| Crystal | Space group | System | measured | Theory | Remark | Result |
|---|---|---|---|---|---|---|
| Hf2Sn2S3TeSe4 | Pm, No. 6 | - | - | r2SCAN+D3(BJ) | - | energy of formation -0.97 eV/atom |
| Ge3Si3N8 | C2 | Bi substituting for Si (site 1 of 2), 1 in 6 | - | PBE0 | - | calculated widest gap near the Fermi level 1.320 eV; calculated gap between filled and empty levels 0.000 eV |
| CdZnTe2 | P3m1 | (11-20) surface, 13.3 Å film | - | PBEsol | - | ionization energy 5.23 eV |
| MnFeNi | I4mm, No. 107 | (110) surface, 6.9 Å thick film | - | PBEsol | - | net moment 1.41 μB/atom |
| GaAl5Sb6 | Cm, No. 8 | neutral Sb vacancy (site 6 of 6), supercell of 36 atoms | - | PBEsol | - | mean outward shift of the defect site's first shell of neighbours -0.253 Å; largest shift of a host atom 0.606 Å |
| Al4In7GaN12 | P3m1, No. 156 | neutral Al vacancy (site 1 of 2), supercell of 24 atoms | - | r2SCAN | - | net spin moment of the cell 3 μB; largest spin moment on one atom 0.618 μB |
| HfZr3C4 | Pm-3m | V substituting for Zr, 1 in 12 | - | r2SCAN+SOC | - | density of states within about 0.4 eV of the Fermi level 0.170 states/eV per atom |
| antiperovskite Ca3PbO | Pm-3m, No. 221 | - | volume = 22.77 Å³/atom (diffraction) | PBE+D3(BJ) | - | volume 22.2 Å³/atom |
| NaMg4Sc | F-43m, No. 216 | neutral Mg-on-Sc antisite defect, supercell of 24 atoms | - | PBEsol | - | mean outward shift of the defect site's first shell of neighbours 0.020 Å; largest shift of a host atom 0.040 Å |
| SbAs | R3m, No. 160 | (11-20) surface, 10.1 Å thick film | - | r2SCAN | - | mean distance to the nearest neighbour 2.616 Å; distance between the film's outermost nuclei 7.839 Å; shortest distance between two atoms 2.526 Å |
| D022 TiAl3 | I4/mmm | neutral H interstitial, 36-atom cell, Al-rich | - | PET-OMAD-S (machine-learned potential) | - | defect formation energy 0.08 eV |
| ScGa2AlO6 | R3 | neutral Al vacancy, 40-atom cell | - | PBEsol | - | net spin moment of the cell 3 μB; largest spin moment on one atom 0.395 μB |
| 3R-MoSe2 | R3m, No. 160 | neutral Mo vacancy, 36-atom host supercell, Se-rich regime | - | SevenNet-l3i5 (machine-learned potential) | doubtful: it includes the strain energy of another functional's geometry | defect formation energy 1.49 eV |
| Ga3As2Sb | Cm | neutral Sb-on-As antisite (site 1 of 4), 36-atom cell, from the pure elements | - | r2SCAN | - | defect formation energy 0.57 eV |
| epsilon-FeSi-type NiSi | - | (001) surface, 6.7 Å thick film | NiSi (Pnma): work function = 4.84 eV (approximate value) | vdW-DF-C09 | - | work function 4.64 eV |
| nisbite (NiSb2) | - | (010) surface, 15.9 Å thick film | - | r2SCAN | - | work function 4.58 eV |